formula & symmetry & experiment & theory & remark & result \\
\hline
ilmenite-type zinc metastannate & - & optical gap = 3.7 eV (at an unstated temperature, by optical absorption) & HISS & - & calculated band gap by HISS 4.42 eV; calculated excess of the least direct gap over the band gap by HISS 0.06 eV \\
Li2Sc2CO2 & R-3m & - & HISS & - & calculated band gap by HISS 1.77 eV; calculated excess of the least direct gap over the band gap by HISS 0.49 eV \\
ScAl14N15 & #36 & - & HISS & - & calculated band gap by HISS 5.03 eV \\
LaCuSe2 & #156 & - & HISS & - & calculated band gap by HISS 2.47 eV; calculated excess of the least direct gap over the band gap by HISS 0.43 eV \\
LiPN2 & I-42d & - & HISS & - & calculated band gap by HISS 5.85 eV; calculated excess of the least direct gap over the band gap by HISS 0.91 eV \\
Be4GaO4N & Imm2 & - & HISS & - & calculated band gap by HISS 5.11 eV; calculated excess of the least direct gap over the band gap by HISS 0.46 eV \\
ZnAl2GeN4 & P-42m & - & HISS & - & calculated band gap by HISS 4.80 eV; calculated excess of the least direct gap over the band gap by HISS 0.00 eV \\
CuBe2BS4 & #121 & - & HISS & - & calculated band gap by HISS 3.95 eV; calculated excess of the least direct gap over the band gap by HISS 0.03 eV \\
cadmium tin phosphide & #115 & CdSnP2 (I-42d): band gap = 1.17 eV & HISS & - & calculated band gap by HISS 1.10 eV; calculated excess of the least direct gap over the band gap by HISS 0.00 eV \\
B2AsP & P-4m2 & - & HISS & - & calculated band gap by HISS 2.15 eV; calculated excess of the least direct gap over the band gap by HISS 0.20 eV \\
Cu2GaAlSe4 & #17 & CuAl0.5Ga0.5Se2 (alloy): band gap = 2.21 eV (single crystal, 10 K, from A exciton series, wavelength-modulated reflectivity) & HISS & - & calculated band gap by HISS 2.23 eV; calculated excess of the least direct gap over the band gap by HISS 0.00 eV \\
Sr3NdF9 & #99 & - & HISS & 4f levels left out & calculated band gap by HISS 8.47 eV; calculated excess of the least direct gap over the band gap by HISS 0.07 eV \\
orthorhombic zinc silicon nitride & #33 & - & HISS & - & calculated band gap by HISS 5.79 eV; calculated excess of the least direct gap over the band gap by HISS 0.30 eV \\
boron nitride & #216 & band gap = 6.1 eV (cubic) & HISS & - & calculated band gap by HISS 6.65 eV; calculated excess of the least direct gap over the band gap by HISS 4.93 eV \\
zincblende beryllium oxide & - & BeO (P63mc): band gap = 10.6 eV & HISS & - & calculated band gap by HISS 9.70 eV; calculated excess of the least direct gap over the band gap by HISS 1.07 eV \\